Within r²SCAN, Ba2Fe2O5 in Ama2 is found to have a calculated minimum direct band gap of 1.65 eV.
CsPaTe3 in Pm-3m was studied in HSEsol, where its calculated minimum direct band gap equals 0.94 eV, its calculated band-gap energy (incl. SOC) equals 0.44 eV, its mass density equals 6.18 g/cm³ and its energy above the convex hull of competing phases equals 56 meV/atom.
Within HSE, YRhO3 in Pnma is found to have a calculated minimum direct band gap of 2.63 eV and a calculated band-gap energy (incl. SOC) of 2.61 eV.
Within HSE, MgBe3SiP4 in P63mc is found to have a calculated minimum direct band gap of 0.85 eV.
CdZn3O4 in I-42m was studied in HSE, where its calculated minimum direct band gap equals 1.89 eV. In the lab, CdZn3O4 (alloy, P63mc) shows a band gap of 2.46 eV (film, near-band-edge luminescence).
K4MgTi4Te9 in P3m1 was studied in r²SCAN, where its calculated minimum direct band gap equals 0.18 eV and its calculated band-gap energy (incl. SOC) equals 0.00 eV.
corundum-type In2O3 (without spin polarization) was studied in r²SCAN+U, where its calculated minimum direct band gap equals 1.84 eV. Experimentally, In2O3 (cubic bixbyite, Ia-3) has a band gap of 2.7 eV (single crystal, photoemission).
Within r²SCAN+rVV10, Sc2Sn3N4 in P-3m1 is found to have a calculated minimum direct band gap of 0.83 eV.
Within HSE, BaCaTc2O6 in R3 is found to have a calculated minimum direct band gap of 2.76 eV.
Zn3O2(TeO3) in P21 (no spin) was studied in r²SCAN+rVV10, where its calculated minimum direct band gap equals 2.53 eV.
6H-SiC in P63mc was studied in HSE, where its calculated minimum direct band gap equals 4.12 eV. When SiC (cubic, F-43m) is measured, the smallest direct gap is 6.0 eV (300 K).
Hf6Zr3GeO20 in P-42m was studied in HSE, where its calculated minimum direct band gap equals 5.91 eV, its calculated band-gap energy (incl. SOC) equals 5.91 eV, its mass density equals 8.81 g/cm³ and its energy above the convex hull of competing phases equals 33 meV/atom.
InS in Pnnm was studied in HSE, where its calculated minimum direct band gap equals 2.54 eV and its calculated band-gap energy (incl. SOC) equals 2.21 eV. Measurements on InS (Pnnm) find a smallest direct gap of 2.58 eV (orthorhombic, single crystal, 10 K, optical absorption) and a band gap of 1.9 eV (single crystal, 300 K, optical measurements).
Within HSE, cubic AlF3 is found to have a calculated minimum direct band gap of 10.95 eV. Experiment gives AlF3 (R-3c) a band gap of 11.0 eV (approximate value).
InAlSe2S in Pnma was studied in r²SCAN+rVV10, where its calculated minimum direct band gap equals 2.07 eV.
Within r²SCAN+U, CaCr2O4 in Pmma is found to have a calculated minimum direct band gap of 3.26 eV.